Q: What does PET-MAD-S 1.6 (machine-learned potential) give for Zr3RhZn3Ge2 in P-62m (remark: without LO-TO splitting)?
A: The highest optical phonon frequency at Γ is 254 cm-1.

Q: What does PET-OMat-S+D3(BJ) (machine-learned potential) give for TeBiBr in No. 156 (remark: without LO-TO splitting)?
A: The highest optical phonon frequency at Γ is 160 cm-1.
Experimentally, it has a highest zone-centre phonon of 152 cm⁻¹ (ambient-pressure layered phase, BiTeI type, single crystal, 300 K, Raman spectroscopy).